DFT results

tetragonal InGa2PBi2 [I-4m2, No. 119]
functional: LDA
D(E) averaged from about 0.2 eV below to about 0.2 eV above EF: 0.123 states/eV per atom

rock-salt SrSe [Fm-3m], -0.8% uniaxial strain along [110]
functional: PBEsol
average volume per atom: 30 Å3/atom
expt.: unstrained SrSe (Fm-3m): volume 30.23 Å³/atom (diffraction)

hexagonal PbS [P6_3/mmc, No. 194]
functional: SCAN
average volume per atom: 32 Å3/atom
expt.: PbS (Fm-3m): volume 25.91 Å³/atom (150 K, diffraction)

cubic Ni3RhAl4 [Im-3m, No. 229]
functional: PET-OMAD-S (machine-learned potential)
incompressibility: 166 GPa